First-principles data

When Ag₄Hg₃Sn₂Se₉ [Cm, monoclinic] is calculated with DFT-HSE06, the calculated direct gap Eg^dir is 0.30 eV. We ran DFT-HSE06 on B1 PbS and found that its calculated direct gap Eg^dir is 0.84 eV and its calculated SOC-corrected band gap is 0.33 eV. In experiments on it, the smallest direct gap is 0.41 eV (rocksalt, 300 K, direct) and the band gap is 0.42 eV (NaCl type). When RbCdCl₃ [Pnma, orthorhombic] is calculated with DFT-HSE06, the calculated direct gap Eg^dir is 5.24 eV. We ran DFT-HSE06 on ZrSnO₄ [P2/c, monoclinic] and found that its calculated direct gap Eg^dir is 5.47 eV, its calculated SOC-corrected band gap is 5.30 eV, its density ρ is 6.25 g/cm^3 and its energy above the lowest-energy combination of other phases is 37 meV per atom. When CaB2C6 [Fmm2] is calculated with HSEsol, the calculated direct gap Eg^dir is 1.01 eV, the density ρ is 2.20 g/cm^3 and the energy above the lowest-energy combination of other phases is 44 meV per atom. We ran DFT-HSE06 on Li7NbO6 [P1] and found that its calculated direct gap Eg^dir is 5.62 eV and its calculated SOC-corrected band gap is 5.42 eV. When MgCdTe₂ [P4̄m2, tetragonal] is calculated with r²SCAN+rVV10, the calculated direct gap Eg^dir is 2.01 eV. We ran DFT-HSE06 on MgZn₂O₃ [Cmc2₁, orthorhombic] and found that its calculated direct gap Eg^dir is 3.43 eV. Measurements on MgZn2O3 (alloy, P63mc) find a band gap of 3.99 eV (film, optical transmission). We ran DFT-HSE06 on SrCa₅O₆ [C2/m, monoclinic] and found that its calculated direct gap Eg^dir is 5.48 eV, its density ρ is 3.70 g/cm^3 and its energy above the lowest-energy combination of other phases is 18 meV per atom. We ran DFT-r2SCAN on AgZn₂AlTe₄ [I4̄2m, tetragonal] and found that its calculated direct gap Eg^dir is 1.58 eV. When Sr4SnAs4 [P-43n] is calculated with DFT-HSE06, the calculated direct gap Eg^dir is 1.43 eV. We ran DFT-HSE06 on CaAl2Si2-type BaCd₂As₂ and found that its calculated direct gap Eg^dir is 0.92 eV, its calculated SOC-corrected band gap is 0.81 eV, its density ρ is 6.14 g/cm^3 and its energy above the lowest-energy combination of other phases is -88 meV per atom. As measured, it has a band gap of 0.73 eV (powder, photoluminescence).